formula  symmetry  system  functional  remark  result  lab value
Nb2O5  P2/m, No. 10  -  WC  -  theoretical electronic band gap 1.7 eV  band gap 3.1 eV (monoclinic, powder, diffuse reflectance spectroscopy)
NaAuC2N2  R-3, No. 148  P = 7.5 GPa  HSE06 hybrid DFT  -  theoretical electronic band gap 1.0 eV  -
SrLu2MnF10  I4/mmm  -  PBE+U  -  max. atomic spin moment m_s 4.690 μB  -
Ta2NbP3  P3m1, No. 156  -  r2SCAN meta-GGA  -  mass density 7.700 g/cm^3; mean NN distance 2.406 Å; lattice parameter along the a axis 3.470 Å; c 22.66 Å; avg. NN distance at the P site (4 neighbors) 2.422 Å  -
beta-Mg3As2  -  -  PBEsol+SOC  -  elastic stiffness c33 93.68 GPa; elastic stiffness c44 27.26 GPa; ν_VRH 0.300; polycrystalline longitudinal sound velocity 5.078 km s⁻¹; transverse sound velocity v_t of the polycrystalline aggregate 2.713 km s⁻¹; Debye temperature Θ_D from the average sound velocity 327.1 K  -
WVS4  P-6m2, No. 187  under uniaxial strain of -0.5% in the [1-100] direction  PBE+D3(BJ)  -  magnetic moment 0.1 μ_B/atom  -
Nb2WMoSe8  Pmm2, No. 25  -  r2SCAN meta-GGA  doubtful  density of electronic states g(E) within roughly 0.4 eV on either side of the Fermi level 0.453 states/eV per atom  -
In3AsSb2  P3m1  -  BLYP+D3  -  atomic volume 35 A^3/atom  -
wurtzite AlN  P63mc  at 3 GPa  HSE06+SOC  -  theoretical direct gap E_g,dir 5.518 eV  AlN (2H, P63mc) at ambient pressure: band gap 6.2 eV (300 K)
Fe4VC2P  I4/mcm  -  DFT (PBE)  -  max. atomic spin moment m_s 1.030 μB  -
ordered CuCl0.75Br0.25  P3m1, No. 156  -  r²SCAN+D3(BJ)  -  conduction-band effective mass 0.25 mₑ  -
NaLiCo2O4  P2/m, No. 10  -  PBEsol+U  doubtful  directionally averaged hole effective mass (harmonic mean) 3.107 mₑ  -
GeTi2O6  C222  -  DFT (PBE)  -  lowest optical-branch frequency at the BZ center (negative for an imaginary mode) -33.93 cm-1; average ε_∞ 3.238; directionally averaged long-wavelength refractive index 1.800  -
TiWAlC  P63mc  -  PET-MAD-S 1.6 (machine-learned potential)  -  energy difference ΔE with respect to the P-3m1 ordered configuration -98.41 meV per atom  -
ZrWN  P4/nmm, No. 129  -  WC  -  density of electronic states g(E) within roughly 0.2 eV on either side of the Fermi level 0.897 states/eV per atom  -
Ca2RuH6  Fm-3m, No. 225  -  DFT (PBEsol)  -  atomic volume 10 A^3/atom  -
B2 TiPt  Pm-3m, No. 221  -  WC  -  atomic volume 16 A^3/atom  volume 16.26 Å³/atom (diffraction)
W3TaGeSi7  Imm2  -  DFT (PBEsol)  -  mass density 10.01 g/cm^3; mean NN distance 2.617 Å; lattice parameter along the a axis 4.570 Å; b 9.144 Å; c 7.950 Å; avg. NN distance at the Ta site (10 neighbors) 2.646 Å  -
ordered Mg0.5Zn0.5O  R-3m, No. 166  -  vdW-DF-cx  -  atomic volume 10 A^3/atom  -
FeCoPd  I4mm, No. 107  -  revTPSS  -  magnetic moment 1.7 μ_B/atom  -
InGaSeTe  R3m  -1.5% biaxial strain in the (0001) plane  PBE+D3(BJ)  -  relative change in the (0001) interplanar spacing 1.062 %  -
Ti3GeO8  Cmmm, No. 65  under biaxial strain of +2.4% in the (010) plane  optB88-vdW  -  theoretical direct gap E_g,dir 1.330 eV  -
Ta2NbVC3  R3m  at 15 GPa  DFT (PBEsol)  -  lattice parameter along the a axis 3.033 Å; c 29.06 Å; mass density 11.66 g/cm^3; mean NN distance 2.112 Å; minimum distance from V to its nearest neighbors 1.996 Å; distance from V to its farthest first-shell neighbor 1.996 Å  -
MnNiSe2  R-3m, No. 166  -  MACE-MPA-0 (machine-learned potential)  -  Voigt–Reuss–Hill shear modulus 27.59 GPa; Hill-averaged Young's modulus 74.46 GPa; elastic stiffness c11 123.3 GPa; elastic stiffness c12 65.87 GPa; elastic stiffness c13 64.94 GPa; elastic stiffness c33 105.0 GPa  -